Crystal; Symmetry; System; Functional; Remark; Result; experimental value
orthorhombic PbF2; -; biaxially strained by +3.6% in the (001) plane, cell otherwise fixed; vdW-DF-cx; -; mean electron mass 0.87 m_e; -
HfTiN2; P4/mmm; uniaxially strained by -1.6% along [110]; PBE; -; volume 10.6 Å³/atom; -
Zn6SeTe5; Cm; -; PBEsol; -; mean distance from the Zn site to its 4 nearest neighbours 2.598 Å; -
CrNbN2; Fd-3m; -; AM05; -; "density of states within about 0.4 eV of the Fermi level 0.536 states/eV per atom; spin polarisation near the Fermi level 17.32 %; largest spin moment on one atom 2.179 μB"; -
W3MoTe8; Pmm2; -; HSE06@PBE; -; calculated band gap 1.17 eV; -
TiSnSe4; I-4m2; -; PBE0; doubtful: the step to a band edge, which was taken from another method's bands, may not hold here; calculated band gap 1.46 eV; -
TiBr3; -; 2D sheet, uniaxial strain of +1.5% parallel to the shortest primitive vector; r2SCAN; -; largest spin moment on one atom 0.874 μB; -
GaAlAsSb; P3m1; -; PBEsol; -; energy of formation -0.23 eV/atom; -
SrCaTi2O6; Imm2; fixed SrCaZr2O6 cell; r2SCAN; -; calculated band gap 2.82 eV; -
Ba2ZrPbO6; P4/mmm; -; LDA; -; lowest optical phonon at the zone centre (negative if imaginary) -99.74 cm⁻¹; -
GeSi11; P3m1; -; MACE-MPA-0 (machine-learned potential); -; "elastic constant C44 43.24 GPa; Poisson's ratio (Hill average) 0.245; Vickers hardness (empirical estimate) 7.853 GPa; longitudinal speed of sound in a polycrystal 7.788 km/s; transverse speed of sound in a polycrystal 4.523 km/s; elastic Debye temperature 543.6 K"; -
MgMo4Al; C2/m; -; PET-OMat-S (machine-learned potential); -; lowest optical phonon at the zone centre (negative if imaginary) 122.5 cm⁻¹; -
ZrPtS4; C2/m; biaxially strained by +1.5% in the (100) plane, cell otherwise fixed; PBE+D3(BJ); -; "energy relative to the unstrained cell 3.907 meV/atom; mean in-plane stress, positive in tension 2.125 GPa"; -
Ti2GeO6; C222; +2.4% uniaxial strain along [100]; GLLB-SC; -; calculated smallest direct gap 6.295 eV; -
AuAg3In3Ga; Amm2; -3% (010) biaxial strain; AM05; -; volume 18.9 Å³/atom; -
ZrCl; -; 2D sheet, +0.8% in-plane biaxial strain; r2SCAN; -; "energy relative to the unstrained cell 1.003 meV/atom; mean in-plane stress, positive in tension 1.081 N/m"; -
rock-salt NbC; Fm-3m; -; PBE; -; volume 11.3 Å³/atom; volume 11.16 Å³/atom (diffraction)
cubic perovskite CsSnCl3; -; -; PBE+SOC; -; volume 35.9 Å³/atom; volume 33.35 Å³/atom (diffraction)
MgZnO2; Cm; uniaxially strained by +4.5% along [001]; PBE; -; volume 12.4 Å³/atom; -
Hg2ZnTe3; C2; -; PBE+D3; doubtful: it includes the strain energy of another functional's geometry; energy of formation -0.17 eV/atom; -
SbVBi2I2; P-6m2; fixed SbTaBi2I2 cell; PBE+D3(BJ); -; "density of states within about 0.2 eV of the Fermi level 0.844 states/eV per atom; spin polarisation near the Fermi level 3.61 %; largest spin moment on one atom 1.934 μB"; -
Ba4Zr3SnO12; P4/mmm; -; rigid-ion Morse (force field); -; "shear modulus (Hill average) 101.8 GPa; Young's modulus (Hill average) 255.4 GPa; elastic constant C11 351.0 GPa; elastic constant C12 85.57 GPa; elastic constant C13 86.69 GPa; elastic constant C33 343.4 GPa"; -
ScTiO3; R-3c; -; LDA; -; volume 10.3 Å³/atom; -
L10 PtCo; -; -; PBEsol; "not the ground state; doubtful: the run may have ended in a false, metastable or unconverged electronic or spin state"; "density 16.39 g/cm³; mean distance to the nearest neighbour 2.617 Å; lattice constant a 2.659 Å; lattice constant c 3.640 Å; mean distance from the Co site to its 12 nearest neighbours 2.631 Å"; "a = 2.691, c = 3.684 Å (diffraction); PtCo (phase not stated): density 15.74 g/cm³ (annealed, partially ordered)"